Simulation summary

Compound, Space group, Case, expt., Method, Remark, Result
cubic ordered Y3Al0.5Ga0.5C, Fm-3m, -, -, HSE12+SOC, -, mean atomic volume 23.0 A^3/atom
hexagonal MgGeS2, P6_3mc, -, -, SCAN+rVV10, -, electron effective mass 0.41 m0
monoclinic MgGeO3, C2/m, -, "MgGeO3 (ilmenite structure, R-3): longitudinal speed of sound = 7.97 km/s (polycrystal), transverse speed of sound = 4.21 km/s (polycrystal)", r2SCAN, -, GH 77.91 GPa; Hill Young's modulus EH 196.0 GPa; isotropic Poisson ratio (VRH) 0.258; polycrystalline longitudinal sound velocity 7.324 km s⁻¹; transverse sound velocity vt of the polycrystalline aggregate 4.184 km s⁻¹
rhombohedral CaZn3SeTe3, R3m, -, -, r2SCAN, -, theoretical band-gap energy 1.81 eV
cubic Hf3Au, Pm-3n, -, -, PET-OMAD-S (machine-learned potential), -, highest Γ-point phonon frequency of the simulation cell 196.4 cm⁻¹
monoclinic LiSnBr3, P2_1/m, strained +2.25% in shear between [100] and [010], -, PBEsol, -, εs 14.7
tetragonal InAsO4, I-4, -, -, PBEsol, -, bulk modulus B0 15 GPa
tetragonal Hf2NbSi, P4/mmm, fixed Hf2NbGa cell, -, HSE06, -, average DOS within approximately ±0.2 eV of the Fermi level 0.644 states/eV per atom; ⟨vF⟩ 3.970 10⁵ m/s
tetragonal Ge2C, I-4m2, -, -, PBEsol, -, mean atomic volume 15.0 A^3/atom
Hf3ZrO8, C2/m, -, -, HSE06, -, theoretical band-gap energy 5.47 eV
monoclinic Y3LuSb2Te2, Cm, -, -, optB88-vdW, -, average DOS within approximately ±0.4 eV of the Fermi level 0.418 states/eV per atom
tetragonal Ga3BN2P2, P-4m2, fixed Al3BN2P2 cell, -, HSEsol, -, theoretical band-gap energy 1.20 eV
orthorhombic In2S3, Pbcn, -, In2S3 (R-3c): volume = 21.83 Å³/atom (diffraction), r2SCAN, -, mean atomic volume 21.6 A^3/atom
cubic Sc6Al2CN, Fm-3m, +2.4% axial strain in the [111] direction, -, r2SCAN+rVV10, -, mean atomic volume 17.9 A^3/atom
monoclinic Cd6S5Te, Cm, -, -, r2SCAN, -, orientationally averaged effective hole mass (harmonic average) 0.345 m0
monoclinic Na2HgSiS3Se, Cm, -, -, PBEsol, -, theoretical smallest valence-to-conduction band gap at the same k-point 1.644 eV
LiCu2SbS4, I-42m, on the lattice of LiCu2BiS4, -, PBEsol, without LO-TO splitting, highest optical phonon frequency at Γ 368 cm⁻¹
tetragonal Au2Cu3, I4/mmm, -, -, PBEsol, -, average DOS within approximately ±0.2 eV of the Fermi level 0.293 states/eV per atom
Mg2HfZrN4, P2/m, -, -, MS1, -, orientationally averaged effective hole mass (harmonic average) 0.470 m0
orthorhombic Y3GaSe2, Immm, -, -, r2SCAN, -, longest Se–neighbour distance in the first coordination sphere 2.936 angstrom
cubic V6AlGe, Pm-3, -, -, HSE06, doubtful, net spin moment 0.33 μB per atom
rhombohedral In7P6Sb, R3m, -, -, HSE06, -, mean atomic volume 26.9 A^3/atom
tetragonal MgZn8, I4/mmm, -, -, HSE06, -, theoretical band-gap energy 0.00 eV
tetragonal CuBiO4, I-4, -, -, LAK, -, orientationally averaged effective hole mass (harmonic average) 3.490 m0